Simulation summary

Sr₃NiPtO₆ (strontium nickel platinum oxide) (R3̄c, rhombohedral), neutral F at an interstitial site (Fᵢ), 44 atoms/cell
functional: PBE0-1/3
calculated largest eigenvalue gap in the neighborhood of the Fermi level: 3.298 eV
calculated E_gap (HOMO-LUMO): 1.623 eV
total magnetic moment per cell: 9 μ_B
maximum local spin moment: 1.770 μ_B

calcium selenite (P2₁/c, monoclinic), H-on-O substitution (H_O) (site 2 of 3), 1 of 24 replaced
functional: DFT-r2SCAN
calculated largest eigenvalue gap in the neighborhood of the Fermi level: 2.055 eV
calculated E_gap (HOMO-LUMO): 1.151 eV

magnesium metasilicate post-perovskite (Cmcm, orthorhombic), Pb-on-Si substitution (Pb_Si), dopant: Pb, 25%
functional: DD-RSH-CAM
remark: doubtful
calculated largest eigenvalue gap in the neighborhood of the Fermi level: 4.434 eV
expt.: undoped MgSiO3 (enstatite, Pbca): band gap = 8.8 eV (300 K, normal-incidence specular reflectance)

Bi2SbGaTe6, sheet
functional: DFT-r2SCAN
remark: doubtful: the cells may differ in a second way, such as a distortion that only some of them made, so their differences needn't come from the stated change
calculated largest eigenvalue gap in the neighborhood of the Fermi level: 0.354 eV

AlClS (P2₁/m, monoclinic)
functional: HSE06+D3(BJ)
calculated largest eigenvalue gap in the neighborhood of the Fermi level: 4.954 eV
calculated E_gap (HOMO-LUMO): 4.954 eV

La₂BiO₅ (lanthanum bismuth oxide) (P1, triclinic)
functional: DFT-r2SCAN
calculated largest eigenvalue gap in the neighborhood of the Fermi level: 1.305 eV
calculated E_gap (HOMO-LUMO): 1.305 eV

Mg₂Co₃CuO₈ (magnesium cobalt copper oxide) (R3m, rhombohedral)
functional: DFT-HSE06
calculated largest eigenvalue gap in the neighborhood of the Fermi level: 2.006 eV
calculated E_gap (HOMO-LUMO): 1.151 eV
maximum local spin moment: 0.861 μ_B

As₄Ga₇P₃ (Imm2, orthorhombic)
functional: DFT-HSE06
calculated largest eigenvalue gap in the neighborhood of the Fermi level: 1.897 eV
calculated E_gap (HOMO-LUMO): 1.897 eV

CaO₇Si₂Zr (C2, monoclinic), B-on-Si substitution (B_Si), 1 of 6 replaced
functional: DFT-HSE06
calculated largest eigenvalue gap in the neighborhood of the Fermi level: 3.947 eV
calculated E_gap (HOMO-LUMO): 2.248 eV
total magnetic moment per cell: 1 μ_B
maximum local spin moment: 0.682 μ_B

BO₃Rh (R3̄c, rhombohedral)
functional: DD-r²SCANH
calculated largest eigenvalue gap in the neighborhood of the Fermi level: 2.722 eV
calculated E_gap (HOMO-LUMO): 2.722 eV

iodine(I) chloride (Cmcm, orthorhombic)
functional: r²SCAN+D3(BJ)
calculated largest eigenvalue gap in the neighborhood of the Fermi level: 1.748 eV
calculated E_gap (HOMO-LUMO): 1.748 eV

BeGe₂N₄Zn (I4̄, tetragonal), Pb-on-Ge substitution (Pb_Ge) (site 2 of 2), 1 of 10 replaced
functional: DFT-r2SCAN
calculated largest eigenvalue gap in the neighborhood of the Fermi level: 2.179 eV
calculated E_gap (HOMO-LUMO): 2.179 eV

delafossite silver indium oxide (R3̄m, rhombohedral), Y-on-In substitution (Y_In), 1 of 7 replaced
functional: DFT-HSE06
calculated largest eigenvalue gap in the neighborhood of the Fermi level: 1.943 eV
calculated E_gap (HOMO-LUMO): 1.943 eV
expt.: undoped AgInO2 (3-layer polytype, R-3m): band gap = 2.05 eV (powder, diffuse reflectance)

TeAsCl, O substituting for Cl in a sheet, 1 in 12
functional: DFT-PBEsol
calculated largest eigenvalue gap in the neighborhood of the Fermi level: 1.619 eV
calculated E_gap (HOMO-LUMO): 0.000 eV

calcium wolframate (C2/c, monoclinic), Mn-on-W substitution (Mn_W), 1 of 4 replaced
functional: DFT-HSE06
remark: doubtful
calculated largest eigenvalue gap in the neighborhood of the Fermi level: 2.198 eV

CdPb₃S₂Se₂ (R3m, rhombohedral), As-on-S substitution (As_S) (next to 3 Cd and 3 Pb), 1 of 8 replaced
functional: mBEEF
remark: doubtful: the moment doesn't fit the electron count, so bands are partly filled on this k-mesh
calculated largest eigenvalue gap in the neighborhood of the Fermi level: 0.807 eV
calculated E_gap (HOMO-LUMO): 0.000 eV

Al₂As₂GaP (P3m1, trigonal), Cd-on-Ga substitution (Cd_Ga) (next to 1 As and 3 P), 1 of 8 replaced
functional: DFT-HSE06
calculated largest eigenvalue gap in the neighborhood of the Fermi level: 1.900 eV
calculated E_gap (HOMO-LUMO): 0.000 eV

cubic CaSiO3 perovskite (Pm-3m), Sr substituting for Ca, 7.14% Sr
functional: GW (G0W0 from HSE06)
calculated largest eigenvalue gap in the neighborhood of the Fermi level: 6.926 eV
calculated E_gap (HOMO-LUMO): 6.926 eV

MoNNa₅O₄ (Cmcm, orthorhombic), As-on-N substitution (As_N), 1 of 4 replaced
functional: B3PW91
calculated largest eigenvalue gap in the neighborhood of the Fermi level: 3.260 eV
calculated E_gap (HOMO-LUMO): 3.260 eV

Na₂CdBr₄ (sodium cadmium bromide) (Cmmm, orthorhombic), neutral Na antisite on the Cd site (Na_Cd), 28 atoms/cell
functional: DFT-HSE06
remark: doubtful: the run may have ended in a false, metastable or unconverged electronic or spin state
calculated largest eigenvalue gap in the neighborhood of the Fermi level: 4.330 eV

CaCoF₅ (calcium cobalt fluoride) (C2/c, monoclinic), neutral native Co interstitial (Coᵢ), 28 atoms/cell
functional: DFT-HSE06
remark: not the ground state; doubtful: the result may owe much to the strain of another method's geometry
calculated largest eigenvalue gap in the neighborhood of the Fermi level: 0.861 eV
calculated E_gap (HOMO-LUMO): 0.071 eV

germanium(II) fluoride (P2₁2₁2₁, orthorhombic), Pb-on-Ge substitution (Pb_Ge), 1 of 8 replaced
functional: GLLB-SC
calculated largest eigenvalue gap in the neighborhood of the Fermi level: 6.345 eV
calculated E_gap (HOMO-LUMO): 6.345 eV

Sr2AlNbO6 (Fm-3m), Cd substituting for Nb, 1 in 4
functional: DFT-HSE06
calculated largest eigenvalue gap in the neighborhood of the Fermi level: 3.311 eV
calculated E_gap (HOMO-LUMO): 0.000 eV
total magnetic moment per cell: 3 μ_B
maximum local spin moment: 0.385 μ_B

BaUSi2O8 (Cmcm), neutral O vacancy (site 3 of 5), 24-atom cell
functional: DFT-r2SCAN
calculated largest eigenvalue gap in the neighborhood of the Fermi level: 1.836 eV
calculated E_gap (HOMO-LUMO): 0.000 eV